1. CuPd4O5 [Pm]: r2SCAN calculated VBM–CBM gap 0.00 eV
2. monoclinic BiBa2SbO6: DD-r²SCANH with spin-orbit coupling calculated VBM–CBM gap 3.22 eV
3. ZnKSb2 [P4/nmm, no. 129]: PBE calculated VBM–CBM gap 0.00 eV
4. VNaH4 [P4mm, no. 99]: r2SCAN calculated VBM–CBM gap 0.00 eV
5. CrLi3NaO5 [P-1, no. 2]: DD-r²SCANH calculated VBM–CBM gap 3.51 eV
6. Mg4Li2GeAs2 [P3m1, no. 156]: HSE06 calculated VBM–CBM gap 0.87 eV
7. chalcopyrite AlCuTe2: an optimally tuned hybrid with spin-orbit coupling calculated VBM–CBM gap 2.26 eV [expt.: band gap 2.18 eV (single crystal, 80 K, absorption edge from transmission and reflection)]
8. Pd2KSb2 [I4/mmm, no. 139]: r2SCAN calculated VBM–CBM gap 0.00 eV